Calculated properties

BEEF-vdW predicts that orthorhombic cobalt gallium oxide (CoGa₂O₄) [Imma, No. 74] has a lattice constant a of 5.848 Å, a lattice constant b of 6.039 Å and a lattice constant c of 8.522 Å.

Experiment gives CrB2 (P6/mmm) a C33 of 343.3 GPa (single crystal, 300 K, rectangular parallelepiped resonance), a C44 of 143.1 GPa (single crystal, 300 K, rectangular parallelepiped resonance) and a C66 of 233.2 GPa (single crystal, 300 K, rectangular parallelepiped resonance). optB88-vdW gives AlB2-type CrB₂ an elastic constant C33 of 429 GPa, an elastic constant C44 of 137 GPa and an elastic constant C66 of 233 GPa.

PBEsol, Reuss's bound at 300 K, on the crystal relaxed again in that predicts that rhombohedral praseodymium aluminum oxide (PrAlO₃) [R3̄c, No. 167] has a bulk modulus of 190 GPa.

HSE06 predicts that calcite-type VBO₃ [R3̄c, No. 167] (on the r2SCAN+U structure) has a calculated band gap of 2.85 eV.

vdW-DF3-opt2 predicts that FeAl [Pm-3m] has a net magnetic moment of 0.34 μB per atom.

As measured, HgCl (I4/mmm) has a highest zone-centre phonon of 279 cm⁻¹ (Raman and infrared spectroscopy). SCAN gives tetragonal mercury chloride (HgCl) [I4/mmm, No. 139] (remark: without LO-TO splitting) a highest zone-center phonon frequency of 282 cm⁻¹.

r²SCAN0 gives cubic Na₂S a calculated least direct gap of 4.54 eV.

When Na2S2 (P63/mmc) is measured, the formation enthalpy is -398 kJ/mol (powder, 298.15 K, experimental value quoted from the National Bureau of Standards tables). PBEsol predicts that beta-Na₂S₂ has a formation energy of -0.84 eV per atom.

HSEsol gives B2 YAu [Pm-3m] a formation energy of -0.89 eV per atom.

In experiments on GaF3 (R-3c), the band gap is 9.8 eV. r²SCAN0 gives rhombohedral GaF₃ a calculated band gap of 9.37 eV.

In the lab, Li (Im-3m) shows a = 3.491 Å (bcc, 0 K). r²SCAN gives Li [Im-3m] a lattice constant a of 3.477 Å.

PBE predicts that olivine-type BeAl₂O₄ has an elastic constant C33 of 482 GPa, an elastic constant C44 of 134 GPa and an elastic constant C66 of 130 GPa.

Experiment gives KBiSe2 (R-3m) a = 4.264, c = 23.029 Å (298 K, synchrotron powder diffraction). PBE gives β-KBiSe₂ a lattice constant a of 4.316 Å and a lattice constant c of 23.266 Å.

optB88-vdW gives permingeatite (Cu₃SbSe₄) an elastic constant C33 of 74.9 GPa, an elastic constant C44 of 25.7 GPa and an elastic constant C66 of 23.7 GPa.

In experiments on AuSn (P63/mmc), the formation enthalpy is -30.1 kJ/mol (NiAs type, 298 K). r²SCAN+rVV10 gives δ-AuSn a formation energy of -0.14 eV per atom.

HSE06+D3 gives B2 TmAu a formation energy of -0.95 eV per atom.